Formula	Space group	System	experiment	Functional	Result
MoSrSiO6	#1	-	-	DFT-r2SCAN	V/N 14.0 Å3/atom
Y4AgGa3	Amm2	-	-	DFT-r2SCAN	V/N 24.1 Å3/atom
Y2Sr3P4	#71	-	-	DFT-r2SCAN	ρ 3.48 g cm⁻³; decomposition energy (negative if stable) 129 meV/atom; cohesive energy (E_coh) 4.42 eV/atom; N(EF) 0.02 per eV per atom
GaMo3C2	#25	-	-	DFT-r2SCAN	heat of formation 0.00 eV/atom
Sn2CoMnTh	#129	(102) slab	-	DFT-r2SCAN	surface energy γ 1.12 J m⁻²
PbGeTe2	#227	-	-	r2SCAN+rVV10	B0 49 GPa
CuNa2O2	#12	-	-	r2SCAN+U	V/N 12.3 Å3/atom
InAuZn2O4	#160	(11-23) slab	-	DFT-r2SCAN	surface energy γ 1.22 J m⁻²
manganese mononitride	#194	-	MnN (I4/mmm): bulk modulus 173 GPa (powder, X-ray diffraction in a diamond anvil cell)	r2SCAN+rVV10	B0 197 GPa
RuSr2IO6	#2	-	-	DFT-r2SCAN	heat of formation -1.83 eV/atom
MnLiN	#31	-	-	DFT (LDA)	shear modulus μ 83 GPa; modulus of elasticity in tension 205 GPa
SrCuC	P1	-	-	DFT-r2SCAN	ρ 5.04 g cm⁻³; decomposition energy (negative if stable) 41 meV/atom; cohesive energy (E_coh) 4.52 eV/atom; N(EF) 0.20 per eV per atom
ScPdZnF7	#18	-	-	DFT-r2SCAN	ρ 4.46 g cm⁻³; decomposition energy (negative if stable) 20 meV/atom; cohesive energy (E_coh) 4.46 eV/atom
Cr6Ti6Ge3SiSb2	#11	-	-	DFT-r2SCAN	heat of formation -0.37 eV/atom
Cs4H2Te	#65	-	-	r2SCAN+rVV10	V/N 44.8 Å3/atom
CdTi2S4	Fd-3m	-	-	DFT-r2SCAN	shear modulus μ 26 GPa; modulus of elasticity in tension 72 GPa
GaMn3C	#221	-	-	DFT-r2SCAN	shear modulus μ 70 GPa; modulus of elasticity in tension 174 GPa
PtAg4Se3	#14	-	-	r2SCAN+rVV10	ρ 9.06 g cm⁻³; decomposition energy (negative if stable) 42 meV/atom; cohesive energy (E_coh) 3.53 eV/atom
CuCsTeS3	#198	-	-	r2SCAN+rVV10	V/N 30.5 Å3/atom
iron(III) vanadate	#9	-	FeVO4 (P-1): ordered moment 4.51 μB (for Fe, the largest of three sites, along the ellipse's major axis, at 2 K, by neutron diffraction)	r2SCAN+U	maximum local moment m_max 3.89 μ_B; saturation magnetization 0.00 T; E(lowest non-FM order) − E(FM) -109.6 meV per magnetic atom
cubic Laves phase Ir2Ho	-	-	volume 17.51 Å³/atom (diffraction)	DFT-r2SCAN	V/N 17.6 Å3/atom
bismuth trioxide	#11	-	Bi2O3 (P21/c): cohesive energy 1735.6 kJ/mol (298.15 K, enthalpy of atomisation at 298 K); Bi2O3 (α (bismite), P21/c): density 9.371 g/cm³ (X-ray)	DFT-r2SCAN	ρ 9.33 g cm⁻³; cohesive energy (E_coh) 3.85 eV/atom
Sn2O4Se	P21	-	-	r2SCAN+rVV10	magnetic moment per atom 0.00 μB per atom
rocksaline WMgN2	-	-	-	AFQMC on cohesion (against r2SCAN)	auxiliary-field quantum Monte Carlo correction to the cohesive energy 0.20 eV/atom
TiO2-II	Pbcn	no spin	TiO2 (P42/mnm): volume 10.41 Å³/atom (diffraction)	DFT-r2SCAN	V/N 10.2 Å3/atom
Cu5Se3	#14	-	-	r2SCAN+rVV10	magnetic moment per atom 0.00 μB per atom
Mn2Te2Se	#164	-	-	r2SCAN+rVV10	heat of formation -0.61 eV/atom
Ba3Ni2O5	Cmme	-	-	r2SCAN+U	magnetic moment per atom 0.00 μB per atom
ThCr2Si2-type Pd2BaAs2	-	(112) slab	-	DFT-r2SCAN	work function 3.53 eV
BaSrIn2Se5	Cmc21	-	-	DFT-r2SCAN	heat of formation -1.43 eV/atom
Zn2ZrTiTe6	Pmn21	-	-	r2SCAN+rVV10	ρ 6.00 g cm⁻³; decomposition energy (negative if stable) 50 meV/atom; cohesive energy (E_coh) 3.66 eV/atom; N(EF) 0.16 per eV per atom
CrAlScFeTe6	#8	-	-	r2SCAN+rVV10	heat of formation -0.53 eV/atom